Ta₂Nb₃Ti₂ (No. 166) was studied in PET-OMat-S (machine-learned potential), where its formation energy equals 0.05 eV/atom.
Y₂Ge₂O₇ (No. 96) was studied in r2SCAN+D3(BJ)-ATM, where its formation energy equals -2.88 eV/atom.
Sb₄S₂Se₃Te (No. 6) was studied in rev-vdW-DF2, where its formation energy equals -0.23 eV/atom.
Within PBEsol, Sc2Sn3N4 (P-3m1) is found to have a formation energy of -0.69 eV/atom.
Cd4PbTe5 (R-3m) was studied in LDA (remark: doubtful: it includes the strain energy of another functional's geometry), where its formation energy equals -0.27 eV/atom.
NbInF₃ (No. 221) was studied in PET-MAD-S 1.6 (machine-learned potential), where its formation energy equals -1.89 eV/atom.
CaPdAs (P-6m2) was studied in LAK, where its formation energy equals -0.94 eV/atom.
Ru₅Ir (No. 123) was studied in MACE-MPA-0 (machine-learned potential), where its formation energy equals 0.07 eV/atom.
Ag2ZnSiO4 (C2/m) was studied in GAM, where its formation energy equals -1.13 eV/atom.
CsIrS₂ (No. 160) was studied in rVV10, where its formation energy equals -0.79 eV/atom.
Within r²SCAN, WCoNi₆ (No. 69) (remark: doubtful) is found to have a formation energy of 0.03 eV/atom.
MgCu₂SiS₂TeSe (No. 9) was studied in r2SCAN-L (remark: doubtful: it includes the strain energy of another functional's geometry), where its formation energy equals -0.47 eV/atom.
CrB₃ (No. 166) was studied in r²SCAN, where its formation energy equals -0.19 eV/atom.
Mg₂CdZnSe₄ (No. 121) was studied in vdW-DF2, where its formation energy equals -1.06 eV/atom.
LaAu₄Pb₃ (No. 123) was studied in r2SCAN+rVV10 (remark: doubtful: it includes the strain energy of another functional's geometry), where its formation energy equals -0.27 eV/atom.
V₃Ga (No. 194) was studied in r²SCAN, where its formation energy equals -0.14 eV/atom.
Within r²SCAN, MnAu₂Ga (No. 47) is found to have a formation energy of -0.22 eV/atom.
Within HSE06, Cr3PtAu4 (P2/m) (remark: doubtful: it includes the strain energy of another functional's geometry) is found to have a formation energy of -0.14 eV/atom.
Ti₂VMoSe₈ (No. 25) was studied in rev-vdW-DF2, where its formation energy equals -0.84 eV/atom.
Experiment gives PtTe2 (P-3m1) a formation enthalpy of -81 kJ/mol, or -0.28 eV/atom (powder, 298.15 K, calorimetry). PtTe₂ (No. 205) was studied in LDA (remark: doubtful: it includes the strain energy of another functional's geometry), where its formation energy equals -0.29 eV/atom.
Within HSE06, CaHfPb₂O₆ (No. 216) is found to have a formation energy of -2.08 eV/atom.
LaGd₃Cd₁₂ (No. 187) was studied in PBEsol, where its formation energy equals -0.30 eV/atom.
Within BLYP, AgAuCdSiS₄ (No. 82) is found to have a formation energy of -0.41 eV/atom.
Within mBEEF, YPt₂B₂C (No. 139) (remark: doubtful: it includes the strain energy of another functional's geometry) is found to have a formation energy of -0.74 eV/atom.